Calculated properties

CdLi2Sb(110) slab (Fm-3m), film thickness 9.5 Å | LDA | surface energy: 0.69 J/m2
chalcopyrite MgGeP2, Rh substituting for Mg, substitution level 1/8 | PBEsol | energy of substitution: 1.05 eV
Bi2Ge3O9 (P6_3/m), Se substituting for Ge, substitution level 1/6 | HSE06 | computed max. energy gap near EF: 4.152 eV | computed E_gap (HOMO-LUMO): 4.152 eV
Hf2CN (R3m), neutral Hf vacancy (next to 3 C and 1 N), 28-atom cell | r2SCAN | average nearest-neighbor outward relaxation at the defect site: 0.242 Å | maximum host-atom displacement Δr_max: 0.299 Å
KCu3Se2 (C2/m), neutral Se vacancy (4-fold site), 36-atom cell, from the pure elements | r2SCAN+D4+SOC (remark: doubtful: it includes the strain energy of another functional's geometry) | defect formation energy: 2.24 eV
Au5MgAs (P4/mmm) | r2SCAN+rVV10 | mean density of states in a window of roughly ±0.4 eV centred on EF: 0.352 states/eV per atom
PtCa2Ge2 (C2/m) | r2SCAN | mean density of states in a window of roughly ±0.4 eV centred on EF: 0.387 states/eV per atom
PuNa5O6 (C2/m), neutral O-site vacancy (site 1 of 2), supercell size: 36 atoms | DD-r2SCANH | computed E_gap (HOMO-LUMO): 3.190 eV | net magnetic moment of the simulation cell (spin only): 5 μB | largest on-site spin moment: 2.676 μB
SnRh3(10-10) slab (P6_3/mmc), film thickness 4.8 Å | PBEsol | computed electronic band gap: 0.00 eV
LuB12(001) slab (Fm-3m), film thickness 3.7 Å | HSE06 (remark: doubtful: it includes the strain energy of another functional's geometry) | surface energy: 4.01 J/m2
Rh2IrW (Amm2), Nb substituting for W (site 2 of 2), substitution level 1/8 | PET-OMat-S (machine-learned potential) | energy of substitution: -0.96 eV
Ni4Fe5Mn (Pmmm) | SevenNet-0 (machine-learned potential) | V/N: 10.9 Å^3/atom
Li3Cs2At5(010) slab (C2/m), film thickness 4.8 Å | HSE06 | average nearest-neighbor distance: 2.997 Å | slab thickness between the outermost nuclei: 4.943 Å | shortest interatomic distance: 2.748 Å
HfGeSe (P4/nmm), (100) surface, 14.7 Å film | WC | work function Φ: 4.40 eV
PdZrSi (Pnma), Hf substituting for Zr, substitution level 1/8 | HSE06 | energy of substitution: 0.21 eV
PdFe2 (Fd-3m) | PBEsol+DMFT | largest long-lived d-shell local moment in the paramagnetic state: 2.221 μB | largest equal-time local magnetic moment of any d shell: 2.582 μB
Zn2SrP2(101) slab (I4/mmm), film thickness 11.2 Å | r2SCAN | valence band maximum below the vacuum level: 4.86 eV [lab value: Zn2SrP2 (P-3m1): ionisation energy 5 eV (powder, photoelectron yield spectroscopy)]
In2ZnNiRh4 (P4/mmm), Hg substituting for Zn, substitution level 1/4 | PBEsol | mean density of states in a window of roughly ±0.4 eV centred on EF: 0.747 states/eV per atom | electron spin polarization in an energy window around EF: -35.60 % | net magnetic moment of the simulation cell (spin only): 7.461 μB | largest on-site spin moment: 0.889 μB
Al2Ga2NP3(11-20) slab (R3m), film thickness 7.3 Å | LDA | E_vac − E_CBM: 4.09 eV
CuAg4(110) slab (Pmmm), film thickness 9.1 Å | PBEsol | work function Φ: 4.59 eV
PtW4Ta5(110) slab (P4/mmm), film thickness 4.6 Å | SG4 | mean density of states in a window of roughly ±0.2 eV centred on EF: 1.126 states/eV per atom
Zn3Mg2SSe4(010) slab (Cm), film thickness 4.0 Å | PBEsol | surface energy: 0.38 J/m2
Pd7Sc3(100) slab (C2/m), film thickness 21.1 Å | HSE06 | mean density of states in a window of roughly ±0.2 eV centred on EF: 0.280 states/eV per atom
Cd5Mg3Te8 (Pm), neutral Mg-site vacancy (site 1 of 3), 32 atoms per supercell, pure elements as reference | LDA (remark: doubtful: it includes the strain energy of another functional's geometry) | defect formation energy: 4.06 eV
Zr2Sn2S7Se (Pm), sheet, 2 layers | LDA (remark: doubtful) | E_vac − E_CBM: 6.44 eV
AlAu(001) slab (P4/nmm), film thickness 21.0 Å | HSE06 (remark: doubtful) | work function Φ: 4.16 eV
Rh4WV (P2/m) | RPA@r2SCAN | E_mix (ref. WRh2 and VRh2, both I4/mmm): -8.912 meV/atom
Al4PtRh2 (C2/m) | TM | mean density of states in a window of roughly ±0.4 eV centred on EF: 0.293 states/eV per atom
Ag2K3RbSb2 (Pm), neutral Sb-on-Ag antisite defect, supercell size: 32 atoms | r2SCAN | computed E_gap (HOMO-LUMO): 0.000 eV
In3AlP4 (I-42m), neutral In vacancy (site 2 of 2), 32-atom cell | r2SCAN | computed max. energy gap near EF: 1.417 eV | computed E_gap (HOMO-LUMO): 0.000 eV [lab value: In3AlP4 (alloy, P63mc): band gap 2.05 eV (nanostructure, 300 K, cathodoluminescence)]
Al12RuFe3 (Amm2) | B1WC | optical transition energy (median): 3.659 eV
Pd4NiIn5 (P4/mmm), (110) surface, 9.1 Å film | LDA | work function Φ: 4.63 eV